{"compound": "CsHTe", "space_group": "Amm2", "method": "r²SCAN+rVV10", "volume [Å³/atom]": 34.8}
{"compound": "Zn2MnV3O8", "space_group": "C2/m", "method": "r²SCAN+U", "volume [Å³/atom]": 10.7}
{"compound": "Sc2S3 (discandium trisulfide)", "space_group": "R-3m, No. 166", "method": "r²SCAN+rVV10", "volume [Å³/atom]": 22.5}
{"compound": "Sc4HfAl3", "space_group": "P4/mmm, No. 123", "method": "r²SCAN", "volume [Å³/atom]": 20.3}
{"compound": "AgPdTe3", "space_group": "P-1, No. 2", "method": "r²SCAN+rVV10", "volume [Å³/atom]": 25.9}
{"compound": "NbAs (niobium monoarsenide)", "space_group": "Pnma, No. 62", "method": "r²SCAN", "volume [Å³/atom]": 18.1, "lab value": "NbAs (I41md): volume = 17.39 Å³/atom (diffraction)"}
{"compound": "Cs3Cd(NO3)I4", "space_group": "Pnma, No. 62", "method": "r²SCAN+rVV10", "volume [Å³/atom]": 34.7}
{"compound": "Ag2CuGeS4", "space_group": "Pmn21, No. 31", "method": "r²SCAN", "volume [Å³/atom]": 20.7}